{"compound": "Co6Ag", "space_group": "C2/m", "method": "EAM (force field)", "K_0 [GPa]": 161}
{"compound": "Heusler TiCo2Al", "space_group": "Fm-3m", "system": "+2% uniaxial strain along [001]", "method": "WC", "N(E) within ~0.2 eV of E_F [states/eV per atom]": 0.497, "average v_F [10⁵ m/s]": 2.841, "near-E_F spin polarization [%]": 59.84, "largest atomic spin magnetic moment [μ_B]": 0.575, "measured": "unstrained TiCo2Al (Fm-3m): ordered moment 0.35 μB (for Co)"}
{"compound": "CoIr3Ge2", "space_group": "P3m1, no. 156", "method": "PET-OMat-S (machine-learned potential)", "remark": "without LO-TO splitting", "highest Γ-point phonon frequency [cm-1]": 266}
{"compound": "LiIrNiGa", "space_group": "F-43m, no. 216", "method": "HSEsol", "N(E) within ~0.2 eV of E_F [states/eV per atom]": 0.235, "average v_F [10⁵ m/s]": 9.595}
{"compound": "Sr2PdLiAs2", "space_group": "Pmmn", "method": "r2SCAN", "N(E) within ~0.4 eV of E_F [states/eV per atom]": 0.290}
{"compound": "Ti7InN2", "space_group": "Fm-3m", "method": "HSE06", "computed E_gap [eV]": 0.00}
{"compound": "CTe2", "space_group": "Pbcn, no. 60", "method": "LDA", "mean atomic volume [Å³ per atom]": 30.8}
{"compound": "CsCl-type RhMn", "method": "MACE-MPA-0 (machine-learned potential)", "remark": "not the ground state; doubtful: the cell's symmetry or starting geometry may have kept it from a lower structure", "enthalpy of formation [eV/atom]": -0.23}
{"compound": "Ti2CrCoPt2Al2", "space_group": "P4mm", "method": "PBEsol+DMFT", "largest lasting magnetic moment of any d shell in the paramagnetic regime [μ_B]": 0.566, "largest instantaneous d-shell moment m_inst [μ_B]": 1.889, "quasiparticle mass enhancement factor m*/m_b": 1.522}
{"compound": "AgCo2SbTe4", "space_group": "I-42m, no. 121", "method": "LDA", "N(E) within ~0.2 eV of E_F [states/eV per atom]": 0.846}
{"compound": "PbBi2O6", "space_group": "P-31m, no. 162", "method": "r2SCAN", "average electron effective mass [mₑ]": 0.39}
{"compound": "MnFeCo4Ga2", "space_group": "R3m", "system": "+3.6% biaxial strain in the (11-20) plane, other dimensions held", "method": "MACE-MPA-0 (machine-learned potential)", "ΔE vs. the undeformed cell [meV per atom]": 36.83, "half-trace of the in-plane stress tensor (compression negative) [GPa]": 12.50}
{"compound": "C6H6N4O2", "space_group": "P-1, no. 2", "system": "+1.5% biaxial strain in the (001) plane", "method": "PET-OMAD-S+D3(BJ) (machine-learned potential)", "mean atomic volume [Å³ per atom]": 8.9, "measured": "unstrained C6H6N4O2 (P-1): volume 9.31 Å³/atom (153 K, diffraction)"}
{"compound": "InGa2AlP4", "space_group": "P-42m, no. 111", "method": "HSE06", "K_0 [GPa]": 83}
{"compound": "CaSn2O5", "space_group": "C2/c, no. 15", "method": "HSE06", "mean atomic volume [Å³ per atom]": 14.1}
{"compound": "Mn5FeCo4", "space_group": "P4/mmm", "method": "r2SCAN", "remark": "doubtful", "shear sound speed (polycrystalline) [km s⁻¹]": 3.608, "Debye temperature from elastic constants [K]": 526.5}